First-principles data

| compound | space group | functional | volume [Å³/atom] | observed |
|---|---|---|---|---|
| Ti<sub>16</sub>Fe<sub>12</sub>MnCa<sub>3</sub>O<sub>48</sub> | Cm | r²SCAN+U | 10.5 | - |
| WB<sub>4</sub> (tungsten tetraboride) | P6<sub>3</sub>/mmc | r2SCAN | 8.3 | - |
| CuCSO3F3 | R-3 | r²SCAN+rVV10 | 12.1 | - |
| Nb<sub>3</sub>Sb<sub>2</sub>Te<sub>5</sub> | I-43m | r²SCAN+rVV10 | 23.9 | - |
| GaCr<sub>5</sub> | Cmmm | r2SCAN | 13.3 | - |
| PuAg2 | P6/mmm | r2SCAN | 21.3 | - |
| CdSc<sub>2</sub>Ge<sub>2</sub> | P4/mbm | r2SCAN | 19.4 | - |
| Ni<sub>2</sub>MgSi<sub>2</sub> | Cmcm | r2SCAN | 13.9 | - |
| Sc<sub>2</sub>SbSe | Pmmn | r²SCAN+rVV10 | 23.1 | - |
| perovskite bismuth indate | Pna2<sub>1</sub> | r²SCAN+rVV10 | 13.9 | volume = 13.99 Å³/atom (diffraction) |
| CuY<sub>3</sub>O<sub>6</sub> | P-1 | r2SCAN | 12.9 | - |
| cadmium metagermanate ilmenite | R-3 | HSE06 | 11.3 | CdGeO3 (C2/c): volume = 13.41 Å³/atom (diffraction) |